Formula & Space group & Functional & Θ$_D$ (elastic) [K] & experiment \\
\hline
delta′-NbN & P63/mmc & DFT (PBE) & 727.3 & NbN (hexagonal epsilon-NbN, P63/mmc): Debye temperature 738 K (ceramic, 300 K, from elastic constants, ultrasonic interferometry) \\